Computed values

We ran r2SCANh on tetragonal NaBH4 in P4_2/nmc and found that its volume is 9 Å³ per atom.
We ran MS2 on cotunnite-type CaH2 in Pnma and found that its computed band gap is 3.5 eV.
When orthorhombic Cs1 Er1 Te3 Zn1 in Cmcm is calculated with B3LYP, the volume is 39 Å³ per atom. When it is measured, the volume is 35.01 Å³/atom (153 K, diffraction).
When orthorhombic Ag2 Ba1 S4 Sn1 in I222 is calculated with DFT-LDA, the computed least direct gap is 0.48 eV.
We ran optB86b-vdW on monoclinic Eu1 K2 Se5 Si1 in P2_1/c and found that its lattice constant a is 11.645 Å, its lattice constant b is 9.772 Å, its lattice constant c is 8.800 Å and its cell angle β is 90.69 degrees.
When KClO4 in Pnma is calculated with r2SCANh, the electronic permittivity is 2.16.
When α-BeBr2 is calculated with optB86b-vdW, the volume is 26 Å³ per atom. As measured, it has a volume of 26.77 Å³/atom (diffraction).
When goslarite (ZnSO4·7H2O) is calculated with HSE06+D3, the isotropic shear modulus is 12.5 GPa, the isotropic Young's modulus is 32.8 GPa, the isotropic Poisson's ratio is 0.310, the elastic constant C11 is 42.0 GPa, the elastic constant C12 is 22.9 GPa and the elastic constant C13 is 22.4 GPa.